Task: estimate the DFT-PBE result for Pt8PI [P-4].
Answer: density of electronic states g(E) within roughly 0.2 eV on either side of the Fermi level 0.440 states/eV per atom

Task: estimate the DFT-PBE result for Sc2YAlN4 [Cm].
Answer: frequency of the lowest Γ-point optical mode (negative values denote imaginary frequencies) 166.9 cm^-1

Task: estimate the DFT-r2SCAN result for orthorhombic AlN3ScY [Imm2] (uniaxial strain ε = +1.2% along [001]).
Answer: volume 12 Å^3/atom

Task: estimate the DFT-PBEsol result for SnSiC2 [P3m1] (P3m1 order with 38% unlike pairs).
Answer: electron band mass 0.37 m_e

Q: What does mBJ give for tetragonal SrTiO3 [I4/mcm] (-3.6% biaxial strain in the (001) plane, other dimensions held)?
A: The electron band mass is 0.86 m_e.
Measurements on unstrained SrTiO3 (I4/mcm) find an electron mass of 1.5 m_e (single crystal, quantum oscillations).

Q: What does r2SCAN+rVV10 give for SnMoS2Se2 [R3m]?
A: The density of electronic states g(E) within roughly 0.2 eV on either side of the Fermi level is 0.216 states/eV per atom.

Q: What does DFT-PBE give for monoclinic Co11In7Mg2 [P2/m]?
A: The net magnetization is 0.7 μB/atom.

Task: estimate the DFT (LDA) result for cubic F6K2Si [Fm-3m].
Answer: static ε_r 5

Q: What does GW (G₀W₀@PBE) give for WO3 [P4/nmm] (+1.5% biaxial strain in the (001) plane)?
A: The calculated band gap E_g is 1.0 eV.
When unstrained WO3 (monoclinic, P21/c) is measured, the band gap is 2.8 eV.

Task: estimate the DFT-PBEsol result for orthorhombic AuNi5Sn2 [Amm2] (uniaxial strain ε = -4.5% along [010]) (remark: doubtful).
Answer: longest Ni bond length in the first coordination shell 2.762 Å

Task: estimate the PBE+D3(BJ) result for hexagonal Mo2Se8SnW [P-6m2] (keeping the WMo2VSe8 lattice).
Answer: density of electronic states g(E) within roughly 0.4 eV on either side of the Fermi level 0.193 states/eV per atom

Q: What does DFT-PBEsol give for Mo2SbS2 [P21/m] (-1% biaxial strain in the (001) plane)?
A: The volume is 18 Å^3/atom.
In experiments on unstrained Mo2SbS2 (P21/m), the volume is 18.68 Å³/atom (diffraction).

Task: estimate the rSCAN result for tetragonal C2Mn6SiSn [P4/mmm] (keeping the Mn6GaSnC2 lattice).
Answer: density of electronic states g(E) within roughly 0.2 eV on either side of the Fermi level 0.719 states/eV per atom, spin polarisation of the electronic states near the Fermi level -35.27 % and largest atomic spin magnetic moment 2.719 Bohr magnetons

Q: What does PET-MAD-S 1.6 (machine-learned potential) give for rhombohedral LiNO3 [R-3c] (uniaxial strain ε = +0.75% along [11-20])?
A: The energy difference ΔE with respect to the unstrained lattice is 0.172 meV per atom and the uniaxial normal stress (compression negative) is 0.727 GPa.

Task: estimate the GW (G₀W₀@PBE) result for monoclinic Al2InN4Sc [Pm] (+0.5% (100) biaxial strain).
Answer: calculated lowest direct band-gap energy E_dir 3.298 eV

Task: estimate the DFT-PBEsol result for CoNbSn half-Heusler (+1.5% (001) biaxial strain).
Answer: density ρ 8.609 g/cm3, mean distance to the closest neighbouring atom 2.569 Å, minimum first-shell distance around Co 2.569 Å, longest Co bond length in the first coordination shell 2.569 Å and strain perpendicular to the (001) plane -0.895 %
As measured, unstrained CoNbSn (MgAgAs type, F-43m) has a density of 8.54 g/cm³ (X-ray density).